Simulation summary

According to HSE06, rhombohedral SrZn(CO₃)₂ (space group R3̄, No. 148) has a theoretical band gap Eg of 6.13 eV.
Measurements on CrO2 (P42/mnm) find a volume of 9.50 Å³/atom (diffraction). At the r2SCAN level, orthorhombic CrO₂ (space group Pnma, No. 62) shows a V/N of 10.3 Å³/atom.
According to PBEsol+DMFT at 600 K with a fixed double counting, paramagnetic, tetragonal Ti₄MoC₄ (space group I4/m, No. 87) has a DMFT spectral gap in the paramagnetic state of 0.0 eV, a mass renormalisation factor within DMFT of 1.13, a γ per formula unit (DMFT) of 10.5 mJ/(mol K²), a maximum root-mean-square z component of the instantaneous local moment in DMFT of 1.75 μ_B and a largest persistent on-site moment along one axis in the paramagnetic DMFT solution of 0.16 μ_B.
According to r2SCAN, orthorhombic Y₂Co₂Al (space group Immm, No. 71) (no spin) has a density of 5.84 g/cm^3, a cohesion energy of 4.49 eV atom⁻¹ and a density of states at the Fermi level of 0.846 per eV per atom.
According to r2SCAN+U, monoclinic Mn₂P₅O₁₅ (space group P2/c, No. 13) has a density of 3.06 g/cm^3, an energy above the lowest-energy combination of other phases of 32 meV per atom and a density of states at the Fermi level of 0.13 per eV per atom.
At the r2SCAN level, the (100) facet of monoclinic Ba₂Bi₂O₅ (space group P2₁/c, No. 14) shows an E_vac − E_VBM of 5.00 eV.
According to HSE06, popovite (Cu₅O₂(AsO₄)₂) has a theoretical band gap Eg of 3.07 eV.
According to r2SCAN+rVV10, tetragonal CaGeTe₂ (space group P4/mmm, No. 123) (no spin) has a density of 5.20 g/cm^3 and a cohesion energy of 3.74 eV atom⁻¹.